Calculated properties

Q: What does CAM-B3LYP give for Pb2MgS2Se (space group P-3m1, trigonal) (remark: doubtful: the step to a band edge, which was taken from another method's bands, may not hold here)?
A: The calculated max. energy gap near EF is 3.156 eV and the calculated gap between the highest occupied and lowest unoccupied levels is 3.156 eV.

Q: What does optB86b-vdW+U give for a neutral Ni-on-I antisite in LiNi2IO6 (space group R3) (40-atom cell)?
A: The calculated max. energy gap near EF is 1.090 eV and the calculated gap between the highest occupied and lowest unoccupied levels is 0.528 eV.

Task: estimate the r2SCAN+rVV10 result for cesium tetraiodoferrate(III) (space group P21/c, monoclinic) (remark: not the ground state).
Answer: calculated max. energy gap near EF 1.147 eV and calculated gap between the highest occupied and lowest unoccupied levels 1.147 eV

Q: What does PBEsol give for P substituting for O (site 3 of 3) in Ag2SeO3 (space group P21/c) (8.33% P)?
A: The calculated max. energy gap near EF is 1.004 eV and the calculated gap between the highest occupied and lowest unoccupied levels is 0.000 eV.
As measured, undoped Ag2SeO3 (P21/c) has a band gap of 3.72 eV (powder, diffuse reflectance).

Q: What does PBEsol give for Zn5CdSeTe5 (space group P3m1, trigonal)?
A: The calculated max. energy gap near EF is 0.934 eV and the calculated gap between the highest occupied and lowest unoccupied levels is 0.934 eV.

Task: estimate the r2SCAN result for the point defect P_Se (site 4 of 4) in Zn2MgSe2Te (space group P3m1, trigonal) (1 in every 12 substituted).
Answer: calculated max. energy gap near EF 1.331 eV and calculated gap between the highest occupied and lowest unoccupied levels 0.000 eV

Q: What does HSE06 give for the point defect Si_P (site 2 of 5) in AlIn5P5Sb (space group P3m1, trigonal) (1 in every 15 substituted)?
A: The calculated max. energy gap near EF is 0.525 eV and the calculated gap between the highest occupied and lowest unoccupied levels is 0.000 eV.

Q: What does HSE06 give for the point defect Na_Rb in Bi2K2RbCs3 (space group P3m1, trigonal) (1 in every 4 substituted)?
A: The calculated max. energy gap near EF is 0.408 eV and the calculated gap between the highest occupied and lowest unoccupied levels is 0.408 eV.